Calculated properties

Within G0W0@r²SCAN, Zr$_{4}$RhAg (P4/mmm) is found to have an excited-electron lifetime at 2 eV from one-shot GW of 5.8 fs, a G₀W₀ IMFP for 2 eV electrons of 1.8 nm, a G₀W₀ IMFP for 5 eV electrons of 0.5 nm, a G0W0 hole lifetime at 2 eV of 3.9 fs and a hole IMFP at 2 eV (G0W0) of 1.3 nm. TaNbO5 (Pnma) was studied in DD-RSH-CAM with spin-orbit coupling, where its calculated E$_{g}$^dir − E$_{g}$ (DD-RSH-CAM) equals 0.00 eV. Within r²SCAN, ScAuGe (P63mc) is found to have a V/N of 18.7 A^3/atom. Measurements on ScAuGe (P63mc) find a volume of 18.34 Å³/atom (diffraction). WB4 (P63/mmc) was studied in r²SCAN, where its formation energy from the elements equals -0.24 eV atom⁻¹. Pd$_{4}$Au$_{3}$ (Immm) was studied in r²SCAN, where its V/N equals 16.0 A^3/atom. Sr$_{3}$Fe$_{2}$O$_{5}$ (Immm) was studied in r²SCAN, where its compression modulus equals 110 GPa. Cd(SH)Br (P63mc) was studied in r²SCAN+rVV10, where its calculated band gap equals 3.01 eV. Cu$_{6}$GeO$_{8}$ (R$\bar{3}$m) was studied in r²SCAN+U, where its maximum local magnetic moment equals 0.61 μB, its saturation magnetisation μ_0M_s equals 0.00 T and its energy gain of the FM state over the most stable alternative spin configuration equals -54 meV per magnetic atom. Within HSE, Sc4C3 (I-43d) is found to have a lattice thermal conductivity κ$_{a}$ at room temperature (Boltzmann transport, HSE06 hybrid functional) of 11.79 W/m·K, a κ$_{L}$ along b at room temperature (BTE, HSE06) of 11.79 W/m·K, a κ$_{L}$ along c at room temperature (HSE06, phonon BTE) of 11.79 W/m·K, an average isotopically pure lattice thermal conductivity at room temperature (BTE, HSE06) of 12.48 W/m·K, a relative contribution of four-phonon processes to the scattering of heat-carrying modes at room temperature, from the Boltzmann transport equation with HSE06 of 11.2 % and a highest principal lattice thermal conductivity at room temperature from the Peierls–Boltzmann equation with the HSE06 hybrid functional of 11.79 W/m·K. Within PBEsol+DMFT at 600 K with no U on the anions, Na2CoGeO4 (Pmn21) is found to have a R(633 nm) from DMFT of 9 %. Within Boltzmann equation in r²SCAN+U, Cu3SiO5 (C2/m) (temperature: 300) is found to have a mean relative phonon linewidth at room temperature (BTE, r2SCAN+U) of 3.01 % and a relative contribution of phonon coherences to the lattice thermal conductivity at room temperature (BTE, r2SCAN+U) of 11.10 %. Within r²SCAN-L, AgCdF3 (R3c, no. 161) is found to have a mean nuclear magnetic shielding of cadmium-113 of 3965 ppm and a spread in cadmium-113 nuclear shielding constants among sites of 0 ppm. rhombohedral perovskite LaAlO$_{3}$ was studied in r²SCANh, where its V/N equals 10.8 A^3/atom. Measurements on LaAlO3 (R-3c) find a volume of 10.85 Å³/atom (diffraction). Within r²SCAN, K2CuP (Cmcm) is found to have a theoretical density of 2.76 g/cc, a formation energy with respect to competing phases of -28 meV per atom and a cohesive energy of the solid of 2.69 eV atom⁻¹. Ca$_{3}$Cu$_{4}$Zn$_{4}$ (I$\bar{4}$3m) was studied in r²SCAN, where its formation energy from the elements equals -0.20 eV atom⁻¹. Pd$_{8}$Se (I4/mmm) was studied in r²SCAN, where its theoretical density equals 11.32 g/cc, its formation energy with respect to competing phases equals 75 meV per atom, its cohesive energy of the solid equals 3.95 eV atom⁻¹ and its electronic density of states at the Fermi level N(E$_{F}$) equals 1.32 per eV per atom.